First-principles data

r2SCAN+rVV10 gives a (110) slab of Sc₂BC₂ [I4/mmm, No. 139] a work function of 3.28 eV.
r2SCAN, over all directions predicts that BiInS [C2/m] has a mean electron effective mass of 0.16 m_e.
DFT-r2SCAN gives Pd₇B₃ [P6₃mc, No. 186] a volume of 12.3 Å³/atom.
RPBE predicts that Fe2Co3Ge [P-3m1] (remark: on (0001)) has a double layer's capacitance in RPBE of 19.2 μF/cm² and a potential of zero charge in RPBE of -0.47 V.
DD-RSH-CAM gives InO(OH) [Pmn21] a calculated band gap by DD-RSH-CAM of 5.04 eV. As measured, it has an optical gap of 3.7 eV (at an unstated temperature, by diffuse reflectance, on a powder).
DFT-HSE06 gives CoPSe [Pbca, No. 61] a calculated band gap of 1.46 eV.
DFT-r2SCAN predicts that Pd₆Ag₅Sb [Immm, No. 71] has a calculated band gap of 0.00 eV.
DFT-r2SCAN predicts that T′-La₂PdO₄ [I4/mmm, No. 139] has a volume of 14.9 Å³/atom. Experiment gives it a volume of 14.82 Å³/atom (diffraction).
r2SCAN+rVV10 predicts that a (123̄2) slab of CuSn₁₅Te₁₆ [R3m, No. 160] has a surface energy of 0.39 J/m2.
r2SCAN+rVV10 gives Gd₃InO₆ [Ia3̄, No. 206] a bulk modulus of 147 GPa.
DFT-r2SCAN predicts that the (101) surface of Sr2ZnSi2O7 [P-421m] has a surface energy of 0.98 J/m2.
DFT-r2SCAN predicts that Fe3ZrO8 [Immm] has a formation energy of -1.90 eV/atom.
r2SCAN+U gives a (111̄) slab of Li₃Ni₄SbO₈ [C2/m, No. 12] (remark: may be polar) a surface energy of 1.12 J/m2.
r2SCAN+rVV10 predicts that Hf₂CuAs [P2₁/m, No. 11] has a bulk modulus of 158 GPa.
DFT-r2SCAN predicts that TiTa₂Nb₂ [I4/mmm, No. 139] has a largest atomic moment of 0.85 μB, a magnetisation of 0.00 T, a size of the spin polarisation at Fermi level of 0.00 % and a lead of parallel spins over the best other order of -32 meV per magnetic atom.
DFT-r2SCAN gives the (001) surface of BaSeO3 [P21/m] a surface energy of 0.29 J/m2.
DFT-r2SCAN predicts that FeAl6 [Cmcm] has a formation energy of -0.13 eV/atom.
DFT-r2SCAN predicts that CaSc₅Pd₆ [P4/mmm, No. 123] has a bulk modulus of 103 GPa.
DFT-r2SCAN predicts that Fe₂Pd₃ [Cmcm, No. 63] has a largest atomic moment of 3.42 μB, a magnetisation of 1.24 T, a size of the spin polarisation at Fermi level of 49 % and a lead of parallel spins over the best other order of 42 meV per magnetic atom.
r2SCAN+rVV10 gives RbBS2 [R-3c] a formation energy of -1.02 eV/atom.
r2SCAN+rVV10 predicts that a (130) slab of Ca₃Bi₂O [Pbam, No. 55] (remark: perhaps lowered by a distortion) has a surface energy of 0.68 J/m2.
r2SCAN+rVV10 predicts that BaS₂ [C2/c, No. 15] has a density of 3.82 g/cm³, an energy above competing phases of 6 meV/atom and a cohesive energy of 4.48 eV/atom. In the lab, it shows a density of 3.84 g/cm³ (YbS2 type, single crystal, X-ray density, X-ray diffraction).
derived from HSE06, and from the study of doping limits (r2SCAN, against HSE06's band edges) gives SrCaSi [Pnma, No. 62] a span between the two doping limits of 1.82 eV.
HSE06+D3 predicts that BiSbTe₃ [R3m, No. 160] has a calculated least direct gap of 0.42 eV, a calculated band gap with spin-orbit coupling of 0.00 eV, a density of 7.55 g/cm³ and an energy above competing phases of 2 meV/atom.